Formula, Symmetry, Case, observed, Theory, Remark, Result
Ba3Ta2CrO9, P-3m1, uniaxial strain ε = +2% along [0001], -, LDA, -, "near-Fermi-level density of states (DOS, window half-width ≈ 0.4 eV) 0.159 states/eV per atom; spin polarisation near the Fermi level -62.97 %; largest on-site spin moment 1.911 μ_B"
niobium(IV) selenide (NbSe2), P63mc, -, -, LDA, -, "near-Fermi-level density of states (DOS, window half-width ≈ 0.4 eV) 0.740 states/eV per atom"
ZrCrNi4Te6, Pm, -, -, rev-vdW-DF2, -, "near-Fermi-level density of states (DOS, window half-width ≈ 0.4 eV) 0.757 states/eV per atom; spin polarisation near the Fermi level 9.56 %; largest on-site spin moment 1.976 μ_B"
Mn2Co2Al7, C2/m, "+2% biaxial strain in the (001) plane, other dimensions held", -, GGA-PBEsol, doubtful: this method may have relaxed the cell to another structure than the given one, "near-Fermi-level density of states (DOS, window half-width ≈ 0.4 eV) 0.692 states/eV per atom; spin polarisation near the Fermi level -4.61 %; largest on-site spin moment 0.150 μ_B"
ordered In0.5Al0.5Se0.25S0.75, C2/m, "C2/m configuration, 40% heteroatomic pairs", -, GGA-PBEsol, -, "near-Fermi-level density of states (DOS, window half-width ≈ 0.4 eV) 0.076 states/eV per atom; energy relative to the Cm ordering with 40% unlike pairs -0.578 meV per atom"
La2FeO4, Fmmm, -, -, r²SCAN, -, "near-Fermi-level density of states (DOS, window half-width ≈ 0.4 eV) 0.272 states/eV per atom; spin polarisation near the Fermi level -59.90 %; largest on-site spin moment 3.315 μ_B"
Co2PtNi9, P4/mmm, -, -, GGA-PBEsol, -, "near-Fermi-level density of states (DOS, window half-width ≈ 0.4 eV) 1.397 states/eV per atom; spin polarisation near the Fermi level -64.11 %; largest on-site spin moment 1.764 μ_B"
YLu5Ru4Ni2, I4/mmm, -, -, LDA (VWN), -, "near-Fermi-level density of states (DOS, window half-width ≈ 0.4 eV) 0.579 states/eV per atom"
AlC4O2F2, P-1, -, -, r²SCAN, -, "near-Fermi-level density of states (DOS, window half-width ≈ 0.4 eV) 0.143 states/eV per atom"
W2Mo4AlGa, P-1, Pmmm order, -, r²SCAN, -, "near-Fermi-level density of states (DOS, window half-width ≈ 0.4 eV) 0.418 states/eV per atom"
UOsGa5, P4/mmm, +3% equibiaxial strain in (100), -, r²SCAN, -, "near-Fermi-level density of states (DOS, window half-width ≈ 0.4 eV) 0.482 states/eV per atom; largest on-site spin moment 2.361 μ_B; strain energy per atom 12.82 meV per atom; average in-plane stress (σ_xx + σ_yy)/2 (tensile > 0) 5.969 GPa"
BaMn2N3, Cmcm, -, -, GGA-PBEsol, -, "near-Fermi-level density of states (DOS, window half-width ≈ 0.4 eV) 0.586 states/eV per atom"
FeRu5Sn6, C2/m, -, -, HSE, -, "near-Fermi-level density of states (DOS, window half-width ≈ 0.4 eV) 0.365 states/eV per atom; spin polarisation near the Fermi level -32.60 %; largest on-site spin moment 3.210 μ_B"
bismuth monotelluride (BiTe), P4/mmm, -, -, r²SCAN, -, "near-Fermi-level density of states (DOS, window half-width ≈ 0.4 eV) 0.478 states/eV per atom; energy difference ΔE vs. the rock salt (B1) structure 4.63 meV per atom"
Fe5B2Si, I4/mcm, "under uniaxial strain of +2.4% in the [100] direction, other dimensions fixed", -, r²SCAN, -, "near-Fermi-level density of states (DOS, window half-width ≈ 0.4 eV) 0.533 states/eV per atom; spin polarisation near the Fermi level -42.98 %; largest on-site spin moment 2.622 μ_B; strain energy per atom 5.792 meV per atom; uniaxial tensile stress (negative in compression) 7.796 GPa"
Sn4Si3, R3m, -1% equibiaxial strain in (0001), -, GGA-PBEsol, -, "near-Fermi-level density of states (DOS, window half-width ≈ 0.4 eV) 0.150 states/eV per atom; strain energy per atom 1.875 meV per atom; average in-plane stress (σ_xx + σ_yy)/2 (tensile > 0) -1.158 GPa"
SrLaVO4, Cmmm, -, -, r²SCAN, -, "near-Fermi-level density of states (DOS, window half-width ≈ 0.4 eV) 0.192 states/eV per atom; spin polarisation near the Fermi level 98.48 %; largest on-site spin moment 1.542 μ_B"
FeCo2Pt5, Imma, -, -, SOGGA, -, "near-Fermi-level density of states (DOS, window half-width ≈ 0.4 eV) 1.105 states/eV per atom; spin polarisation near the Fermi level -44.66 %; largest on-site spin moment 3.095 μ_B"
ordered Ta2Se0.25S0.75, I4mm, -, -, r²SCAN+D3(BJ), -, "near-Fermi-level density of states (DOS, window half-width ≈ 0.4 eV) 0.490 states/eV per atom"
Ti8AgPdZn2, I4/mmm, -, -, LDA, -, "near-Fermi-level density of states (DOS, window half-width ≈ 0.4 eV) 0.818 states/eV per atom"
PbSn4HgSe6, P2/m, "+3% biaxial strain in the (010) plane, other dimensions held", -, HSE, -, "near-Fermi-level density of states (DOS, window half-width ≈ 0.4 eV) 0.107 states/eV per atom"
In5BP6, C2/m, -, -, r²SCAN, -, "near-Fermi-level density of states (DOS, window half-width ≈ 0.4 eV) 0.288 states/eV per atom"
NaAgBaCrV2O8, P3m1, -, -, GGA-PBEsol, -, "near-Fermi-level density of states (DOS, window half-width ≈ 0.4 eV) 0.257 states/eV per atom; spin polarisation near the Fermi level -64.91 %; largest on-site spin moment 2.182 μ_B"
dicalcium ruthenate (Ca2RuO4), Cmce, at p = 8 GPa, "Ca2RuO4 (Pbca): ordered moment 1.3 μB (for Ru, by neutron diffraction, on a powder)", r²SCAN, -, "near-Fermi-level density of states (DOS, window half-width ≈ 0.4 eV) 0.209 states/eV per atom; spin polarisation near the Fermi level -65.44 %; largest on-site spin moment 1.436 μ_B"